Computed values

Formula	Symmetry	System	Functional	Volume [Å³ per atom]	experimental value
SnCuPF	P4/mmm	-	DFT (PBEsol)	16.9	-
ordered Sc0.5In0.5N	Cm	-	DFT (PBEsol)	11.9	-
ordered LiTa0.5Nb0.5O3	Cm	-	MACE-MPA-0 (machine-learned potential)	12.8	-
HgZn3Te4	P3m1	-	DFT (PBE)	31.7	-
ordered In0.5Ga0.5As0.5P0.5	Pmm2	-	TPSS	24.7	-
Pb2CGe	P63mc	-	DFT (PBE)	26.0	-
Cr3C2N	P-62m	-0.8% biaxial strain in the (0001) plane	PET-MAD-S 1.6 (machine-learned potential)	8.0	-
2H-CuInO2	P63/mmc	+1.6% biaxial strain in the (11-20) plane	PET-MAD-S 1.6 (machine-learned potential)	13.9	unstrained CuInO2 (R-3m): volume 13.60 Å³/atom (diffraction)